{"formula": "Ba2FeTiO6 (barium iron titanium oxide)", "sg": "No. 225", "xc": "r2SCAN with spin–orbit coupling", "Fe orbital moment for magnetization along [1 1 −1] [μ_B]": 0.013, "Fe orbital moment for magnetization along [1 −1 0] [μ_B]": 0.013}
{"formula": "Sr2GaIrO6 (strontium gallium iridium oxide)", "sg": "No. 14", "xc": "DFT-r2SCAN", "iridium electric field gradient (Vzz) [×10²¹ V/m²]": 21.6, "electric field gradient asymmetry η at the iridium nucleus": 0.27, "Ir NQCC (absolute value) [MHz]": 426, "max. NQR freq. (Ir) [MHz]": 216}
{"formula": "GeO2", "sg": "No. 40", "case": "at a temperature of 300 K", "xc": "DFT-r2SCAN", "lattice thermal conductivity [W/(m·K)]": 7.9, "isotopically pure lattice thermal conductivity [W/(m·K)]": 8.0, "lattice thermal conductivity at a crystallite size of 100 nm [W/(m·K)]": 5.6, "phonon thermal diffusivity [mm²/s]": 4.5, "heat-capacity-weighted phonon–phonon linewidth in per cent of frequency": 1.7, "lab value": "GeO2 (P42/mnm): thermal conductivity 52.9 W/(m K) (film, 1100 nm, along c, 300 K, time-domain thermoreflectance)"}
{"formula": "Al3C (aluminum carbide)", "sg": "No. 166", "xc": "DFT-r2SCAN", "visible transmittance T_vis at a film thickness of 10 nm [%]": 22}
{"formula": "MoCr2Si6 (molybdenum chromium silicide)", "sg": "No. 21", "case": "electrons as charge carriers", "xc": "HSE06 with spin–orbit coupling", "S (300 K, doping 1e+18 cm⁻³) [uV/K]": -551, "S (300 K, doping 1e+19 cm⁻³) [uV/K]": -354, "S (300 K, doping 1e+20 cm⁻³) [uV/K]": -174, "S (300 K, doping 1e+21 cm⁻³) [uV/K]": -70}
{"formula": "Sc2Co", "sg": "I4/mcm", "xc": "r2SCAN with spin–orbit coupling", "local orbital moment on Co for spin quantisation along the a axis [μ_B]": 0.042}
{"formula": "alpha-CuSCN", "case": "based on the r2SCAN crystal structure", "xc": "G₀W₀@PBE", "calculated bandgap [eV]": 3.99, "lab value": "CuSCN (β, R3m): optical gap 3.6 eV (p-type, absorption edge at 345 nm, diffuse reflectance)"}
{"formula": "Sc3Ni2Au intermetallic", "sg": "No. 123", "case": "197Au Mössbauer parameters", "xc": "DFT-r2SCAN", "electric quadrupole splitting at the gold nucleus [mm/s]": -0.76, "gold electric field gradient (Vzz) [×10²¹ V/m²]": -7.18, "electric field gradient asymmetry η at the gold nucleus": 0.00}